Simulation summary

Q: What does PBEsol give for Sr₂KSbO in P4/mmm, #123?
A: The lowest q = 0 optical phonon frequency ν_opt (minus sign if imaginary) is 59.36 cm⁻¹.

Task: estimate the r2SCAN result for calcium bismuth zirconium oxide (CaBi₂ZrO₆) in R3, #146 (at p = 3 GPa) (remark: without LO-TO splitting).
Answer: highest phonon wavenumber at q = 0 (without LO–TO splitting) 659 cm⁻¹

Task: estimate the PET-MAD-S 1.6 (machine-learned potential) result for titanium tantalum vanadium germanide (Ti₂TaVGe₂) in P4̄m2, #115.
Answer: formation energy per atom -0.6 eV atom⁻¹

Q: What does r2SCAN give for the Y-Sc-Ir compound Y₃ScIr₄ in P4/mmm, #123?
A: The formation energy per atom is -0.9 eV atom⁻¹.

Q: What does r²SCAN+rVV10 give for scandium nickel arsenide (Sc₂NiAs) in Amm2, #38?
A: The formation energy per atom is -1.0 eV atom⁻¹.

Task: estimate the PET-MAD-S 1.6 (machine-learned potential) result for Y2CF2 in P-3m1.
Answer: cell volume per atom 15 Å³/atom

Task: estimate the PBEsol result for the Ta-Ir-Al compound Ta₂IrAl₃ in P6₃/mmc, #194.
Answer: formation energy per atom -0.6 eV atom⁻¹

Task: estimate the r²SCANh result for Sb₂S₂Se in R3̄m, #166 (at p = 2 GPa).
Answer: calculated VBM–CBM gap 0.9 eV
When Sb2S2Se (alloy, Pnma) is measured, the band gap is 1.42 eV (film, optical transmission).

Task: estimate the r2SCAN result for Bi₃SbNb₄O₁₆ in P1, #1.
Answer: electron effective mass 1.40 m_0

Q: What does r²SCAN+D3(BJ) give for β-AuSe in C2/m, #12 (+0.5% uniaxial deformation along [001]) (remark: without LO-TO splitting)?
A: The highest phonon wavenumber at q = 0 (without LO–TO splitting) is 228 cm⁻¹.

Q: What does BEEF-vdW give for Zn₄AuCuLa₂Ge₂ in Amm2, #38?
A: The mean density of states in a window of roughly ±0.4 eV centred on EF is 0.410 states/eV per atom.

Task: estimate the WC result for cobalt iron boride (CoFeB₂) in Amm2, #38.
Answer: net spin moment 0.2 μB per atom

Task: estimate the optB88-vdW result for AlIn₄NSb₄ in R3m, #160.
Answer: calculated VBM–CBM gap 0.0 eV

Q: What does r2SCAN give for ordered Ge₀.₇Si₀.₃ in R3m, #160?
A: The electron effective mass is 0.23 m_0.

Q: What does r2SCAN give for Ba2Ge in Fm-3m?
A: The modulus of rigidity (Hill average) is 11.41 GPa, the Young's modulus (Voigt–Reuss–Hill average) is 29.23 GPa, the elastic stiffness constant C11 is 49.91 GPa, the elastic stiffness constant C12 is 8.37 GPa and the elastic stiffness constant C44 is 7.47 GPa.

Task: estimate the r2SCAN result for CaIn2O4 in Fd-3m.
Answer: cell volume per atom 14 Å³/atom

Task: estimate the MACE-MPA-0 (machine-learned potential) result for SrPd2In5 in Immm.
Answer: bulk modulus B 53 GPa

Q: What does r2SCAN give for La₆As₂Se₃S in C2, #5 (lattice parameters set to La₆P₂Se₃S values)?
A: The average nearest-neighbor distance ⟨dNN⟩ is 2.994 Å and the mean distance between the arsenic site and the 6 closest atoms is 3.011 Å.

Task: estimate the r2SCAN result for lithium cobalt phosphide (LiCo₂P₂) in I4/mmm, #139 (lattice parameters set to MgCo₂P₂ values).
Answer: average nearest-neighbor distance ⟨dNN⟩ 2.323 Å and mean distance between the lithium site and the 16 closest atoms 2.891 Å

Task: estimate the PBEsol result for scandium indium aluminum nitride (Sc₃InAlN₅) in R3m, #160.
Answer: lowest q = 0 optical phonon frequency ν_opt (minus sign if imaginary) 101.7 cm⁻¹, mean electronic dielectric constant ε∞ 9.029, Tr(κL)/3 at 300 K 9.642 W m⁻¹ K⁻¹, κL (⊥ c, 300 K) 11.00 W m⁻¹ K⁻¹, κph ∥ c at 300 K 6.931 W m⁻¹ K⁻¹ and mean phonon thermal conductivity κph at 300 K, excluding phonon-isotope scattering 9.648 W m⁻¹ K⁻¹

Task: estimate the r2SCAN result for LaAuO2 in R-3m.
Answer: density 7.874 g/cm^3, average nearest-neighbor distance ⟨dNN⟩ 2.112 Å, a-axis lattice constant 3.882 Å, c 17.83 Å and mean distance between the gold site and the 2 closest atoms 2.001 Å

Task: estimate the PBEsol result for iron aluminum silicide (Fe₃Al₂Si) in P3̄m1, #164.
Answer: a-axis lattice constant 3.953 Å, c 4.856 Å, density 6.307 g/cm^3 and average nearest-neighbor distance ⟨dNN⟩ 2.406 Å

Q: What does PBEsol give for strontium cobalt fluoride (SrCoF₆) in R3̄m, #166 (+1.5% uniaxial deformation along [11̄00])?
A: The net spin moment is 0.1 μB per atom.

Q: What does r2SCAN give for ZnAl2SnN4 in I-42m?
A: The lowest q = 0 optical phonon frequency ν_opt (minus sign if imaginary) is 172.4 cm⁻¹, the mean electronic dielectric constant ε∞ is 5.328, the orientationally averaged refractive index in the long-wavelength limit is 2.308 and the birefringence (ne − no) is 0.007.

Task: estimate the r2SCAN result for the Nb-Ag-Ga compound NbAgGa₂ in P4/mmm, #123.
Answer: out-of-plane (c-axis) ρλ product 15.66 10⁻¹⁶ Ω m²

Task: estimate the M06-SX result for radium magnesium calcium selenide (Ra₂MgCaSe₄) in P2/m, #10.
Answer: calculated VBM–CBM gap 2.7 eV

Task: estimate the PET-MAD-S 1.6+D3(BJ) (machine-learned potential) result for Zn₃PI₃ in Pm, #6.
Answer: modulus of rigidity (Hill average) 17.69 GPa, Young's modulus (Voigt–Reuss–Hill average) 44.69 GPa, isotropic Poisson ratio (VRH) 0.263, speed of sound (longitudinal, polycrystalline) 3.324 km s⁻¹, polycrystalline shear wave velocity 1.885 km s⁻¹ and Debye temperature from elastic constants 203.2 K

Q: What does GFN1-xTB (tight binding) give for ordered GaAs₀.₈Sb₀.₂ in Imm2, #44?
A: The cell volume per atom is 25 Å³/atom.

Q: What does HSE06 give for the Eu-Mg-Ag-Au compound Eu₂Mg₄AgAu in Amm2, #38?
A: The formation energy per atom is -0.3 eV atom⁻¹.

Task: estimate the HSE06 result for In2GeF4 in I4/mmm.
Answer: calculated VBM–CBM gap 1.7 eV

Q: What does B1WC give for ordered Al₀.₅Ga₀.₅N in R3m, #160?
A: The calculated VBM–CBM gap is 3.8 eV.

Q: What does HSE06 give for Al₅P₂AsSb₂ in I4̄m2, #119?
A: The calculated VBM–CBM gap is 1.4 eV.